Compound	Space group	Method	Result	experiment
trigonal technetium platinum boride (Tc$_{5}$Pt$_{4}$B$_{3}$)	No. 156	DFT-r2SCAN	mean atomic volume 12.6 Å³/atom	-
orthorhombic CaO$_{3}$Si	No. 19	a learned potential, on a structure that the potential relaxed and DFT didn't	volume of the MLFF-optimized structure without DFT optimization 12.69 Å³/atom; formation energy from a machine-learning potential on its own relaxed structure without DFT relaxation -3.339 eV per atom; energy relative to competing phases from a machine-learning potential, on a geometry optimized with the potential but not with DFT 78 meV atom⁻¹	CaO3Si (P-1): volume = 12.18 Å³/atom (diffraction); CaO3Si (triclinic, P-1): formation enthalpy = -1635 kJ/mol
hexagonal Hf-Au-Sn compound HfAuSn	No. 186	DFT-r2SCAN	ρ 13.20 g/cm^3; energy relative to competing phases 139 meV atom⁻¹; energy of cohesion 4.66 eV per atom; density of states at the Fermi energy 0.29 per eV per atom	-
trigonal NaSbSnTe$_{3}$	No. 156	r2SCAN, of the electrons alone, at long wavelengths	linear birefringence 1.633; n 4.480	-
alpha-ThSi2-type LaSi$_{2}$	-	DFT-PBEsol	electron-phonon-coupling-weighted log-average phonon energy 19.6 meV; λ$_{L}$ (clean limit) 46 nm; intrinsic coherence length ξ$_{0}$ 260 nm; Fermi-surface variation of the superconducting energy gap Δ 20 %; electron–phonon coupling constant times mean square phonon energy 392 meV²	-
hexagonal cesium potassium silver oxide (Cs$_{6}$KAgO$_{2}$)	No. 187	DFT-HSE06	calculated band-gap energy 0.49 eV	-
elpasolite-type K2NaGaF6	Fm-3m	DFT-r2SCAN	formation energy per atom -3.09 eV per atom	-
In2TeSe	R-3m	r2SCAN, from the optical spectrum	plasma frequency ω$_{p}$ of the free electrons 6.23 eV	-